## Ga₂AlPSb₂ (P3m1, no. 156), Ge substitutional on Sb (next to 1 Al and 3 Ga), 1 in 8
DFT-r2SCAN results
lattice parameter a: 4.144 Å
cell parameter along the c axis: 10.32 Å
average distance from the dopant site to its 4 nearest neighbors: 2.443 Å
atomic volume change ΔΩ/Ω0: -2.264 %

## C54 titanium disilicide, under +1% of biaxial strain in the (001) plane
DFT-PBE results
lattice parameter a: 4.854 Å
unit cell dimension b: 8.350 Å
cell parameter along the c axis: 8.543 Å
observed: TiSi2 (Fddd): a = 4.8, b = 8.27, c = 8.55 Å (quoted from Rosenkranz and Frommeyer, on the paper's own axes)

## SiGe (P3m1, no. 156), B substitutional on Si (site 5 of 6), 16.7% B
DFT-PBEsol results
lattice parameter a: 3.844 Å
cell parameter along the c axis: 18.84 Å
average distance from the dopant site to its 4 nearest neighbors: 2.197 Å
atomic volume change ΔΩ/Ω0: -6.336 %

## ZrTiSi₄ (F222, no. 22), Hf substitutional on Zr, 25% Hf
DFT-PBE results
lattice parameter a: 4.958 Å
unit cell dimension b: 8.495 Å
cell parameter along the c axis: 8.795 Å
average distance from the dopant site to its 10 nearest neighbors: 2.761 Å
atomic volume change ΔΩ/Ω0: -0.428 %

## InAlS₃ (R3c, no. 161)
DFT-PBEsol results
lattice parameter a: 6.297 Å
cell parameter along the c axis: 16.81 Å
volumetric mass density: 4.106 g/cm^3
nearest-neighbor distance averaged over all atoms: 2.421 Å
shortest interatomic distance d_min: 2.395 Å

## alpha-titanium nitride iodide (Pmmn, no. 59)
PBE+D3(BJ) results
lattice parameter a: 3.506 Å
unit cell dimension b: 3.945 Å
cell parameter along the c axis: 8.861 Å
volumetric mass density: 5.116 g/cm^3
nearest-neighbor distance averaged over all atoms: 2.273 Å
average layer spacing d_avg: 8.861 Å
observed: a = 3.515, b = 3.941 Å (quoted experiment, on the paper's own axes)

## TiMoCN (P3m1, no. 156)
DFT-r2SCAN results
lattice parameter a: 2.926 Å
cell parameter along the c axis: 11.03 Å

## W₂S₃Se (P3̄m1, no. 164), Sb substitutional on Se, 1 in 6
PBE+D3(BJ) results
lattice parameter a: 3.182 Å
cell parameter along the c axis: 24.78 Å
average distance from the dopant site to its 3 nearest neighbors: 2.789 Å
atomic volume change ΔΩ/Ω0: 0.556 %